First-principles data

ZnCu3La7SrO16 (space group P1); r2SCAN; atomic volume: 13.5 Å^3/atom
CoNaAsCl6 (space group P312); r2SCAN+U; atomic volume: 24.0 Å^3/atom
fluorite-type HoH2; r2SCAN; atomic volume: 11.3 Å^3/atom [experimental value: volume 11.48 Å³/atom (diffraction)]
CsAlVF6 (space group Imma); r2SCAN+U; atomic volume: 14.8 Å^3/atom